First-principles data

formula, space group, system, theory, remark, result, measured
HfB12, Fm-3m, (100) surface, r2SCAN, -, γ_surf 2.59 J/m², -
Na2Zn2Se3, C2/c, -, DD-RSH-CAM with spin-orbit coupling, -, computed band-gap energy 3.30 eV, -
Ti4Ni2P3, Amm2, -, r2SCAN, -, net magnetic moment μ 0.00 μ_B/atom, -
rhombohedral LiNbTeO6, No. 146, -, r2SCAN, -, G 103 GPa; Young's modulus E 240 GPa, -
cubic K6MnF8, No. 225, -, r2SCAN+U, -, bulk modulus B_0 34 GPa, -
monoclinic Cs2Sr3Cl8, No. 12, -, r2SCAN, -, enthalpy of formation -2.65 eV per atom, -
triclinic V4Mo2O13, No. 1, -, r2SCAN+U, -, crystal density 4.25 g/cm^3, -
monoclinic Sc4Se3S2, No. 12, -, r2SCAN, -, particle elongation (Gibbs–Wulff construction) 1.04; Wulff shape flatness 1.066; fraction of the Wulff shape covered by the predominant {hkl} family 62 %; mean specific surface energy of the Wulff polyhedron 0.51 J/m²; 5 nm particle formation energy -1.926 eV per atom; ECS sphericity 0.83, -
LaPO4, P21/c, -, r2SCAN+rVV10, -, bulk modulus B_0 122 GPa, "bulk modulus = 125 GPa (single crystal, high-pressure single-crystal X-ray diffraction)"
Mg4TeSe2S, P-4m2, -, HSE06, -, computed E_g^dir 3.01 eV, -
trigonal Sr2SF2, No. 164, -, r2SCAN, -, volume 20.7 Å³/atom, -
monoclinic La4Mg3O9, No. 9, -, HSE06, -, computed E_g^dir 4.67 eV, -
Nb14S5, Pnma, -, r2SCAN+rVV10, -, bulk modulus B_0 201 GPa, -
Ga2BiP, I-42d, -, HSE06+D3, -, computed E_g^dir 0.80 eV; computed energy gap including spin-orbit interaction 0.50 eV; crystal density 6.48 g/cm^3; energy above the convex hull of competing phases 63 meV/atom, -
SrPbO2, C2/c, -, DD-RSH-CAM with spin-orbit coupling, -, computed band-gap energy 2.69 eV, -
hexagonal TiMnGe, No. 189, -, r2SCAN, -, enthalpy of formation -0.58 eV per atom, -
monoclinic Li2ZnSnS4, No. 7, start: r²SCAN, GW (G₀W₀@r2SCAN), -, computed band-gap energy 3.99 eV, "band gap = 2.87 eV (powder, diffuse reflectance)"
orthorhombic SrCd2Cl6, No. 60, -, r2SCAN, -, G 14 GPa; Young's modulus E 36 GPa, -
CaV3O6, P21/c, -, r2SCAN+U, -, G 84 GPa; Young's modulus E 217 GPa, -
monoclinic BaGa2As2, No. 14, (10-1) slab, r2SCAN, -, γ_surf 0.49 J/m², -
monoclinic HgCd2S3, No. 9, -, HSE06, -, N_v*K* for holes (HSE06) 3.0; hole mass m_h along the lowest-mass direction with the HSE06 hybrid functional 0.74 m0; m_h* in the heaviest direction (HSE06) 0.88 m0; minimum vertical separation between the two highest valence bands near the VBM (HSE06) 0.01 eV; assured hole complexity factor calculated with the HSE06 hybrid functional 3.0; assured DOS mass m_d* for holes from HSE06 1.70 m0, -
tetragonal CaCu2O4, No. 141, -, r2SCAN+U+rVV10, -, computed band-gap energy 1.12 eV, -
orthorhombic AgMg2GaS4, No. 31, -, r2SCAN, -, volume 22.2 Å³/atom, -
hexagonal PbY3N2, No. 194, -, r2SCAN, -, bulk modulus B_0 112 GPa, -
LaNiO3, R-3c, "(01-12) surface, slab: large", r2SCAN, -, adsorption energy of H2O calculated with the r²SCAN functional -0.94 eV; adsorption energy of NH3 calculated with the r²SCAN functional -1.42 eV; H2O adsorption energy minus NH3 adsorption energy with the r2SCAN meta-GGA functional 0.486 eV, -
Nowotny–Juza LiZnN, -, -, r2SCANh, -, volume 9.5 Å³/atom, volume = 9.67 Å³/atom (diffraction)
NbNi6Te2, I4mm, -, r2SCAN, -, computed band-gap energy 0.00 eV, -
rhombohedral ordered ZnSe0.25S0.75, No. 160, point defect Na_i, a hydrogen-like model (on r2SCAN's band mass), a hydrogen-like estimate, "depth of the donor charge transition level from the CBM 0.03 eV; deepest defect energy level (above the VBM or below the CBM, whichever is closer) 0.03 eV", -
Nb5Mo5Si6, Cm, (31-1) surface, r2SCAN, -, γ_surf 2.36 J/m², -
Cd3IrO6, R-3, -, r2SCAN, -, maximum local moment m_max 1.12 μ_B; saturation magnetization 0.00 T; E(lowest non-FM order) − E(FM) -71 meV per magnetic atom, -
cubic Mg2C, No. 225, point defect Cu_i, a hydrogen-like model (on r2SCAN's band mass), a hydrogen-like estimate, donor ionisation energy E_C − E_D calculated with DD-RSH-CAM 0.02 eV; deepest defect level from the nearest band edge (DD-RSH-CAM) 0.02 eV, -
monoclinic TbSnO3Cl, No. 12, -, HSE06, -, volume 16.4 Å³/atom, -